When the (100) surface of TiMn2Ga5 (I4/mmm) (9.5 Å film) is calculated with hybrid DFT (HSE06), the magnetic moment per atom is 0.92 μB/atom.

When the (11-20) surface of ZrAuGa (P63mc) (6.5 Å film) is calculated with DFT (PBEsol), the surface formation energy is 1.86 J m-2.

When TiV5Pd2 (P-4m2) is calculated with DFT (r2SCAN), the electronic density of states near the Fermi level (within about 0.4 eV) is 1.129 states/eV per atom.

When a (10-10)-oriented Zr3Au3Cu2 surface (P-62m, #189) (film 5.9 angstroms in thickness) is calculated with r2SCAN+D3(BJ)-ATM, the calculated energy gap is 0.00 eV.

When Mg replacing Cd (MgCd) (site 5 of 5) in Cd5Zn2Se3Te4 (P1, #1) (1 in every 10 substituted) is calculated with DFT (PBEsol), the substitution energy is -1.07 eV.

We ran AM05 on Hg2Zn2Se3Te (R3m, #160) and found that its calculated occupied-unoccupied gap is 0.000 eV.

We ran DFT (LDA) on CsCl-type RhIn (Pm-3m, #221) and found that its electronic density of states near the Fermi level (within about 0.4 eV) is 0.497 states/eV per atom.

When Cd replacing Cu (CdCu) in elpasolite Rb2NaCuF6 (1 in every 4 substituted) is calculated with HLE17, the total magnetization of the cell is 4.994 Bohr magnetons and the maximum site-projected spin moment is 0.971 Bohr magnetons.

We ran SOGGA on HfTi4MoN6 (C2/m, #12) and found that its calculated energy gap is 0.00 eV.

We ran WC on Y6VO12 (R-3, #148) and found that its electronic density of states near the Fermi level (within about 0.4 eV) is 0.563 states/eV per atom and its maximum site-projected spin moment is 0.000 Bohr magnetons.

We ran DFT (LDA) on Lu4Se3S (Pm-3m, #221) and found that its calculated energy gap is 0.00 eV.

We ran MEAM (force field) on MnFeCoNi (P3m1, #156) and found that its lowest Γ-point phonon frequency excluding acoustic modes (imaginary reported as negative) is 92.63 cm⁻¹.

When 2H-tantalum disulphide (P63/mmc, #194) is calculated with DFT (LDA), the electronic density of states near the Fermi level (within about 0.4 eV) is 0.639 states/eV per atom.

When a 2D slab of W2S3Te is calculated with HISS (remark: doubtful: the k-mesh, or the interpolation on it, may be too coarse), the CBM depth below vacuum is 4.18 eV.

When a (11-20)-oriented BaPd2Ge surface (P63/mmc, #194) (film 10.9 angstroms in thickness) is calculated with DFT (PBEsol) (remark: doubtful), the electronic density of states near the Fermi level (within about 0.2 eV) is 0.677 states/eV per atom.

When HfZrSiGeO8 (I-4m2) is calculated with DFT (PBEsol) (remark: doubtful), the electron effective mass m* is 0.75 m0.

We ran GW (G₀W₀@r2SCAN) on TiMnO4 (P21/c, #14) and found that its calculated widest DOS gap near the Fermi level E_F is 2.024 eV and its calculated occupied-unoccupied gap is 2.024 eV.

We ran hybrid DFT (HSE06) on Sn replacing Pb (SnPb) (site 3 of 4) in Pb8S6SeTe (P2/m, #10) (1 in every 16 substituted) (remark: doubtful: it includes the strain energy of another functional's geometry) and found that its substitution energy is 0.45 eV.

When TaI3Br (C2/m, #12) is calculated with rVV10, the volume per atom is 34.5 Å³/atom.

When a neutral W monovacancy (VW) (next to 4 Nb and 4 W) in NbW3 (Fm-3m, #225) (tungsten-rich, 32 atoms/cell) is calculated with MS1 (remark: doubtful: it includes the strain energy of another functional's geometry), the energy of formation is 3.89 eV.

We ran DFT (r2SCAN) on a neutral Ag monovacancy (VAg) in Ag3Cu4 (R3, #146) (silver-rich, 28 atoms/cell) and found that its energy of formation is 0.80 eV.

When Sc6Te4S (C2/m, #12) is calculated with PET-OMat-S (machine-learned potential), the Voigt–Reuss–Hill shear modulus is 28.48 GPa, the Hill Young's modulus E_H is 72.31 GPa, the largest normal-mode wavenumber at the simulation cell's Brillouin-zone center is 367.8 cm⁻¹, the ν_H is 0.270, the aggregate compressional wave velocity V_P is 4.285 km/s and the transverse elastic wave velocity in the polycrystal is 2.406 km/s.

We ran r2SCAN+SOC on Pt9Zn2In (P4/mmm, #123) and found that its electronic density of states near the Fermi level (within about 0.4 eV) is 0.743 states/eV per atom.

When the (010) surface of Cd4ZnS4Se (Imm2) (8.1 Å film) is calculated with DFT (PBEsol), the surface formation energy is 0.40 J m-2.

We ran r2SCAN+rVV10 on Mn replacing Hf (MnHf) in cotunnite hafnium(IV) oxide (Pnma, #62) (1 in every 8 substituted) and found that its total magnetization of the cell is 3 Bohr magnetons.

When LuCu6O8 (Fm-3m, #225) is calculated with hybrid DFT (HSE06), the electronic density of states near the Fermi level (within about 0.4 eV) is 0.328 states/eV per atom, the Voigt–Reuss–Hill shear modulus is 44.28 GPa, the Hill Young's modulus E_H is 120.4 GPa, the elastic constant C11 is 198.0 GPa, the elastic constant C12 is 116.0 GPa and the elastic constant C44 is 46.62 GPa.

When BaScSn (P4/nmm, #129) is calculated with DFT (r2SCAN), the electronic density of states near the Fermi level (within about 0.2 eV) is 1.155 states/eV per atom.

We ran LAK on bismuth selenide iodide (P21/m, #11) (remark: doubtful: it includes the strain energy of another functional's geometry) and found that its E_f is -0.50 eV per atom. Experiment gives BiSeI (Pnma) a formation enthalpy of -103 kJ/mol (at 298 K, by electromotive force measurements).

We ran ωB97X on Li2HfTiRh2Pb2 (P-4m2, #115) and found that its median of the energy distribution of optical transitions is 7.766 eV.

We ran r2SCAN+rVV10 on Pb replacing Ga (PbGa) in Zr4GaGe7 (C2, #5) (1 in every 4 substituted) and found that its electronic density of states near the Fermi level (within about 0.4 eV) is 0.219 states/eV per atom.

When a (1 1 0)-oriented MgZrPtPd surface (F-43m, #216) (film 6.9 angstroms in thickness) is calculated with rMS-RPBEl, the vacuum work function is 3.91 eV.

When a (0 0 1)-oriented SrMoF6 surface (Fm-3m, #225) (film 13.0 angstroms in thickness) is calculated with hybrid DFT (HSE06), the maximum site-projected spin moment is 1.296 Bohr magnetons.